DFT results

Experiment gives HgTe (F-43m) a volume of 34.01 Å³/atom (diffraction).
Task: estimate the LDA result for coloradoite (HgTe).
Answer: volume 33.7 Å^3/atom

Task: estimate the PBE result for neutral Vac_{Sr} in BaO₈P₂Sr₂ [R3̄m] (supercell size: 26 atoms).
Answer: total magnetization of the cell 2 μB and highest spin magnetic moment among all atomic sites 0.219 μB

Task: estimate the PBEsol result for C substituting for N (4-fold site) in Zr3N2O3 [Cmc21] (12.5% C).
Answer: total magnetization of the cell 1 μB and highest spin magnetic moment among all atomic sites 0.444 μB

When SiTa2 (I4/mcm) is measured, a = 6.142, c = 5.029 Å (C16) and the density is 13.54 g/cm³ (X-ray).
Task: estimate the PBE result for SiTa₂ [I4/mcm].
Answer: a-axis length 6.195 Å, unit-cell parameter c 5.087 Å, ρ_calc 13.27 g cm⁻³, average nearest-neighbor distance ⟨dNN⟩ 2.611 Å and minimum distance between any two atoms 2.544 Å

Q: What does PBE give for a (001) film of AuGa (about 13 Å thick, with Sn for the outermost Ga)?
A: The mean density of states in a window of roughly ±0.2 eV centred on EF is 0.436 states/eV per atom.

Task: estimate the PBEsol result for AlAsBN (112̄0) [R3m] (4.9 Å thick film).
Answer: specific surface energy 1.33 J/m^2

Task: estimate the r2SCAN+D4 result for ordered In₀.₇₅Ga₀.₂₅Te₀.₅Se₀.₅ [Cm] (remark: doubtful: it includes the strain energy of another functional's geometry).
Answer: E_f -0.52 eV atom⁻¹

Task: estimate the PET-OMat-S (machine-learned potential) result for ordered Ba₀.₅Sr₀.₅Pb [Pm].
Answer: energy of mixing ΔE_mix (reference states: BaPb and SrPb, both in space group Cmcm) 9.476 meV atom⁻¹

Task: estimate the r2SCAN+D3(BJ) result for Re_{Mo} in ordered W₀.₅Mo₀.₅S₁.₅Se₀.₅ [P3m1] (1/4 substitution).
Answer: a-axis length 3.210 Å, unit-cell parameter c 12.46 Å, avg. dopant–NN distance (6 neighbors) 2.388 Å and volume change per atom 0.082 %

Q: What does revPBE+D3(BJ) give for CGe₃ (112̄0) [P3m1] (3.6 Å thick film) (remark: doubtful: it includes the strain energy of another functional's geometry)?
A: The specific surface energy is 0.76 J/m^2.

Q: What does PBE give for C₆Hf₂Si₃Ti [P31m]?
A: The calculated E_gap is 1.10 eV.

Q: What does LDA+U give for neutral Cuᵢ in AgFeMo₂O₈ [P2] (supercell size: 24 atoms) (remark: not the ground state)?
A: The total magnetization of the cell is 9 μB and the highest spin magnetic moment among all atomic sites is 4.088 μB.

Q: What does PET-OMat-S (machine-learned potential) give for Ag substituting for Cu in L10 AuCu [P4/mmm] (1 in 16)?
A: The substitution energy E_sub is 0.23 eV.

Q: What does PET-OMat-S (machine-learned potential) give for a two-dimensional (2D) nanosheet of PbSb₂Te₄ [R3̄m] (1-layer slab) (remark: doubtful: it includes the strain energy of another functional's geometry)?
A: The E_f is -0.20 eV atom⁻¹.

Task: estimate the PBE result for Ti2HfCN2 [P3m1] (under +1% of biaxial strain in the (0001) plane).
Answer: a-axis length 3.147 Å and unit-cell parameter c 7.509 Å

Task: estimate the PBE result for ordered Ba₀.₅Sr₀.₅Hf₀.₅Zr₀.₅O₃ [F4̄3m].
Answer: volume 14.7 Å^3/atom

Q: What does HSE06@PBE give for N₂SiZn (112̄0) [R3m] (4.6 Å thick film)?
A: The IP is 6.55 eV.

Task: estimate the PBE result for ordered InP₀.₆As₀.₂Sb₀.₂ [R3m] (remark: without LO-TO splitting).
Answer: highest-frequency Γ mode without LO–TO splitting 303 cm^-1

Q: What does PBEsol give for HfNTi (010) [Cmmm] (7.5 Å thick film)?
A: The work function Φ is 3.62 eV.

Q: What does PET-OMat-S+D3(BJ) (machine-learned potential) give for Ge_{P} (next to 4 Nb and 2 Ta) in ordered Ta₀.₅Nb₀.₅P [Imm2] (1/18 substitution)?
A: The substitution energy E_sub is 1.89 eV.

Q: What does SevenNet-0 (machine-learned potential) give for neutral Li_{Al} in Al₂GaLi₃O₆ [C2/m] (vs. pure elements, 36 atoms/cell)?
A: The formation energy E_f is 6.14 eV.

Q: What does PET-OMAD-S (machine-learned potential) give for Zn4TeS2Se [Pm]?
A: The VRH shear modulus G is 27.36 GPa, the Young's modulus E in the Hill approximation is 71.69 GPa, the highest zone-center phonon frequency of the computed cell is 301.8 cm^-1, the energy of mixing ΔE_mix (reference states: Zn₄S₃Se and Zn₄Te₃Se, both in space group Amm2) is 40.41 meV atom⁻¹, the ν (Hill average) is 0.310 and the polycrystalline longitudinal elastic wave velocity vl is 4.461 km s⁻¹.

Task: estimate the PBEsol result for NiAs-type PtSn (112̄0) (8.2 Å thick film).
Answer: specific surface energy 1.25 J/m^2

Task: estimate the PBE0 result for neutral Pb_{Si} in C₂PbSi [P4̄m2] (supercell size: 32 atoms).
Answer: calculated max. energy gap near EF 2.528 eV and calculated energy of the lowest unoccupied state relative to the highest occupied state 2.528 eV

Task: estimate the HSE06 result for ordered AlP₀.₇₅As₀.₂₅ [R3m].
Answer: calculated Eg^dir 3.017 eV

Task: estimate the PBE result for Ti substituting for Zr in C15 ZrV2 [Fd-3m] (12.5% Ti) (remark: doubtful).
Answer: mean density of states in a window of roughly ±0.4 eV centred on EF 1.802 states/eV per atom

Q: What does PET-OMat-S (machine-learned potential) give for the (010) surface of ZrRuSi2 [Pmc21] (14.1 Å film)?
A: The specific surface energy is 2.13 J/m^2.

Q: What does LDA give for a neutral Cl interstitial in CsICl2 [R-3m] (32-atom cell)?
A: The largest displacement magnitude among host-lattice atoms is 0.938 Å.

Q: What does r2SCAN give for ordered Sc₀.₈Al₀.₂N (010) [Immm] (8.9 Å thick film)?
A: The specific surface energy is 1.26 J/m^2.

Task: estimate the rigid-ion Morse (force field) result for GeO₄Ti (010) [Cmmm] (9.6 Å thick film).
Answer: specific surface energy 1.77 J/m^2

Task: estimate the r2SCAN result for Br₁₀ClIRb₁₂ [C2/m].
Answer: volume 35.5 Å^3/atom

Q: What does PBEsol give for PdPtTe₄ (001) [P2₁/c] (10.0 Å thick film)?
A: The work function Φ is 4.55 eV.